Computed values

Within HSEsol, Pb2TiHfO6 [P4/mmm] is found to have a calculated band-gap energy of 2.81 eV.
Within GW (G0W0 from PBE), hexagonal ordered W0.5Mo0.5Te2 [P-6m2] is found to have a calculated band-gap energy of 1.07 eV.
A two-dimensional (2D) nanosheet of PtSnS2Te2 was studied in HSE06, where its calculated band-gap energy equals 0.59 eV.
Within r²SCANh, monoclinic HfY2GeO7 [Cm] (at 10 GPa) is found to have a calculated band-gap energy of 3.86 eV.
Within GW (G0W0 from PBE), LaScO3 [P3m1] is found to have a calculated band-gap energy of 5.41 eV. As measured, LaScO3 (Pnma) has a band gap of 6.0 eV (onset of optical conductivity).
Mn5Co3 [Im-3m] was studied in LDA (remark: doubtful), where its calculated band-gap energy equals 0.00 eV.
Within PBE, TiO2-II [Pbcn] (-1.5% biaxial strain in the (100) plane) is found to have a calculated band-gap energy of 2.59 eV. Experiment gives TiO2 (Pbcn) a band gap of 3.18 eV (powder, nanostructure, valence-loss EELS and UV-VIS diffuse reflectance).
Within PBE, L12 Zn3Mn [Pm-3m] (spins alternating (111) planes) is found to have a calculated band-gap energy of 0.00 eV.
C15 CaAl2 [Fd-3m] (+2% biaxial strain in the (001) plane) was studied in WC, where its calculated band-gap energy equals 0.00 eV.
Within AM05, RuCuAl [F-43m] is found to have a calculated band-gap energy of 0.00 eV.
tetragonal Ge2Zn3As2O2 [I4/mmm] was studied in HSE06, where its calculated band-gap energy equals 0.00 eV.
rhombohedral Y3LaO6 [R3] (-1.5% biaxial strain in the (0001) plane) was studied in HSE06@PBE, where its calculated band-gap energy equals 6.09 eV.